1. TlAuS2 [Cmcm, orthorhombic], nonmagnetic calculation: r2SCAN+rVV10 cell volume per atom 28 Å3/atom
2. Tl3Bi2O4Br3 [P4/mmm, tetragonal]: r2SCAN+rVV10 cell volume per atom 22 Å3/atom
3. YAuAl [Pnma]: DFT (PBE) cell volume per atom 21 Å3/atom
4. YGaGe [P3m1]: r2SCAN meta-GGA cell volume per atom 21 Å3/atom
5. Ba2Mg(BO3)2 [R-3m, rhombohedral]: r2SCAN+rVV10 cell volume per atom 12 Å3/atom [measured: volume = 12.38 Å³/atom (diffraction)]
6. TlAgPdBr6 [R3, rhombohedral]: r2SCAN+rVV10 cell volume per atom 27 Å3/atom
7. NdCuS2 [P21/c]: DFT (PBE) cell volume per atom 20 Å3/atom [measured: volume = 19.83 Å³/atom (diffraction)]
8. GdBS3 [Pna21]: DFT (PBE) cell volume per atom 20 Å3/atom